Calculated properties

formula, space group, system, theory, result, measured
Ba2Cu3, R-3m, -, PBEsol, in-plane ρλ product 22.34 10⁻¹⁶ Ω m²; ρλ along the c-axis 19.48 10⁻¹⁶ Ω m²; VRH Poisson's ratio 0.304; longitudinal sound velocity vl (polycrystalline) 3.065 km s⁻¹; isotropic aggregate VS 1.627 km s⁻¹; θD from the mean sound velocity 180.3 K, -
3R-MoSe₂, -, uniaxial strain ε = -2.4% along [0001], r2SCAN0, calculated lowest direct band-gap energy E_dir 2.620 eV, "unstrained MoSe2 (P63/mmc): smallest direct gap = 1.47 eV (single crystal, optical absorption)"
Cd2HgZnTe4, P3m1, -, Stillinger-Weber (force field), bulk modulus B0 46 GPa, -
WVNbTi, "F-43m, #216", -, r²SCAN, a-axis length 6.335 Å; mass per unit volume 9.811 g cm⁻³; mean nearest-neighbor separation 2.743 Å; shortest bond length from V to its first coordination sphere 2.743 Å; longest V–X distance (X = first-shell neighbor) 2.743 Å, -
TiZnCs₂Te₄, "I-42m, #121", -, PBEsol, formation energy from the elements -0.73 eV atom⁻¹, -
Ga₂Al₂CaO₇, "P-1, #2", -, r²SCAN, "max. Γ phonon freq. (computed cell) 887.4 1/cm; energy of mixing ΔE_mix (reference states: CaGa₄O₇ and CaAl₄O₇, both in space group C2/c) 2.878 meV per atom", -
VLiNaKTe₄, "I-4, #82", -, LDA, formation energy from the elements -0.56 eV atom⁻¹, -
PbSrF₆, "R-3, #148", "+2.25% shear, axes [1-100] and [11-20]", HSE06, calculated electronic band gap 6.08 eV, -